At the DFT-PBEsol level, tetragonal Rb2BrI [P4/mmm] shows an ε(0) of 6.2.
According to DFT-PBEsol, Ga3AlO6 [R3] (+0.75% uniaxial strain along [0001]) has an E_strained − E_unstrained of 0.456 meV atom⁻¹ and a tension-positive uniaxial stress of 2.319 GPa.
According to DFT-PBE, hexagonal Ag3Ca3P2Sb [P-6] (remark: without LO-TO splitting) has a highest-frequency Γ mode without LO–TO splitting of 228 1/cm.
According to LDA+SOC, 1T-titanium(IV) selenide (ε_biax = -2.4% in the (0001) plane) has a calculated band gap Eg of 0.00 eV. As measured, unstrained TiSe2 (P-3m1) has a band gap of 0.07 eV.